DFT-HSE06 gives Mo2SbP (No. 31) an atomic volume of 16.6 Å³/atom. MACE-MPA-0 (machine-learned potential) gives AlRh2Ti (No. 225) a lowest optical-branch frequency at the BZ center (negative for an imaginary mode) of 167.6 cm^-1. DFT-HSE06 gives In2CaO4 (No. 227) an a-axis length of 9.268 Å, a ρ of 5.568 g/cm³, an average nearest-neighbour interatomic distance of 2.199 Å, a shortest bond length from Ca to its first coordination sphere of 2.235 Å and a d_max from Ca to its first coordination shell of 2.235 Å. BEEF-vdW gives RuW4 (No. 139) an atomic volume of 15.9 Å³/atom. DFT-PBEsol predicts that KInRuH6 (P312) (remark: doubtful) has a hole effective mass (harmonic mean over directions) of 1.489 m_0. vdW-DF-cx gives Sc2SbBi (P63/mmc) (at 1.5 GPa) a D(E) averaged from about 0.2 eV below to about 0.2 eV above EF of 0.226 states/eV per atom. HSEsol gives AlBN2 (No. 6) a theoretical Eg of 2.55 eV. Experiment gives InN (hexagonal, P63mc) a density of 6.88 g/cm³ (298 K). DFT-r2SCAN gives rock-salt InN an a-axis length of 4.662 Å, a ρ of 8.444 g/cm³, an average nearest-neighbour interatomic distance of 2.331 Å and a mean interatomic distance between indium and its 6 nearest neighbouring atoms of 2.331 Å. DFT-r2SCAN gives Sr2TaNbF14 (Pm) (+1.5% biaxial strain in the (001) plane) a lowest optical-branch frequency at the BZ center (negative for an imaginary mode) of 51.25 cm^-1, an average high-frequency dielectric constant of 2.411 and a static refractive index n(0) averaged over directions of 1.553. OFR2 gives RuNb3 (No. 223) an enthalpy of formation of -0.22 eV/atom. r2SCAN-L gives TiZr3Si4 (No. 6) an enthalpy of formation of -0.82 eV/atom. Measurements on Cu3Au (Pm-3m) find a formation enthalpy of -26.8 kJ/mol, or -0.0694 eV/atom (L12). SCAN gives L12 Cu3Au an enthalpy of formation of -0.10 eV/atom. In the lab, unstrained ZnO (P63mc) shows a volume of 11.90 Å³/atom (293 K, diffraction). DFT-HSE06 predicts that ZnO (No. 216) ([001] axis strained uniaxially by -1.2%) has an atomic volume of 11.9 Å³/atom. HISS gives ZnHgPb2S4 (No. 156) an electron effective mass of 1.01 m_0. rVV10 gives Pt2HfS3Se3 (No. 156) (remark: doubtful: the gap is so narrow that the bands may be inverted) an electron effective mass of 0.41 m_0. In experiments on AlAgO2 (orthorhombic β, Pna21), the band gap is 2.95 eV. DFT-HSE06 gives AlAgO2 (No. 194) a theoretical Eg of 2.88 eV. As measured, AgNbO3 (Pbcm) has a volume of 12.15 Å³/atom (292 K, diffraction). DFT-r2SCAN predicts that AgNbO3 (P4mm) has an atomic volume of 12.5 Å³/atom. DFT-HSE06 predicts that Au3PtSr2 (No. 166) has a theoretical Eg of 0.00 eV. DFT-r2SCAN gives Pt6MgAl (Fm-3m) a D(E) averaged from about 0.4 eV below to about 0.4 eV above EF of 0.638 states/eV per atom, a highest Gamma-point phonon wavenumber of the calculated cell of 284.0 cm^-1 and an E_mix (ref. Pt3Al and Pt3Mg, both I4/mcm) of 0.731 meV atom⁻¹. DFT-HSE06 gives In7PAs6 (No. 160) a theoretical direct band gap of 0.488 eV. DFT-PBEsol predicts that GaAl2As2P (I-4m2) has a static dielectric constant ε0 of 12.3. mBJ gives Cu2HgSiS2Se2 (No. 42) a hole effective mass (harmonic mean over directions) of 0.524 m_0. DFT-r2SCAN predicts that SrBaTe2 (No. 166) has an atomic volume of 40.8 Å³/atom. optB88-vdW gives delafossite YCuO2 (R-3m) (-1% uniaxial strain along [11-20]) a strain energy of 0.780 meV atom⁻¹ and an axial stress under uniaxial loading (tensile positive) of -1.498 GPa. DFT-PBEsol gives ZrCu2 (Cmcm) a lowest optical-branch frequency at the BZ center (negative for an imaginary mode) of 59.00 cm^-1. DFT-r2SCAN predicts that HfNi2Si2 (Fmmm) has a D(E) averaged from about 0.4 eV below to about 0.4 eV above EF of 0.529 states/eV per atom. DFT-r2SCAN gives Al2InN3 (No. 119) (+3% axial strain along [110] at fixed cross-section) a theoretical direct band gap of 2.026 eV. HSE06+BSE predicts that ZrSn2F8 (No. 12) has a lowest direct exciton binding energy of 0.941 eV, an EX (lowest bright state) of 4.252 eV and a RI at 589 nm (incl. excitons) of 1.896. r2SCAN+D3(BJ)-ATM gives ZrBa6Se5O3 (No. 42) a hole effective mass (harmonic mean over directions) of 1.433 m_0. vdW-DF-C09 gives IrRhMo2 (No. 47) a D(E) averaged from about 0.2 eV below to about 0.2 eV above EF of 0.505 states/eV per atom and an average electron speed at the Fermi level of 6.022 10⁵ m/s. PET-OMat-S (machine-learned potential) gives NbKTe2 (No. 187) an enthalpy of formation of -0.65 eV/atom. SG4 predicts that Hf2ZrGeO8 (I-4) has a theoretical direct band gap of 4.524 eV.